Computed values

Task: estimate the PET-MAD-S 1.6 (machine-learned potential) result for 4H-gold (space group P6_3/mmc) (+0.75% uniaxial strain along [0001]).
Answer: cell volume per atom 17.9 A^3/atom
Experimentally, unstrained Au (Fm-3m) has a volume of 16.96 Å³/atom (diffraction).

Task: estimate the PET-OMat-S+D3(BJ) (machine-learned potential) result for ordered GaSe0.75S0.25 (space group R3m) (+0.8% biaxial strain in the (0001) plane).
Answer: cell volume per atom 24.0 A^3/atom

Q: What does MACE-MPA-0 (machine-learned potential) give for ordered Mg0.6Zn0.4O (space group R-3m) (remark: without LO-TO splitting)?
A: The maximum zone-center phonon frequency (no LO-TO splitting) is 565 1/cm.

Task: estimate the DFT (PBE) result for Ge3 Mn3 Nd2 Si2 (space group Ibam).
Answer: cell parameter a 9.787 Å, length of lattice vector b 12.34 Å and c 5.772 Å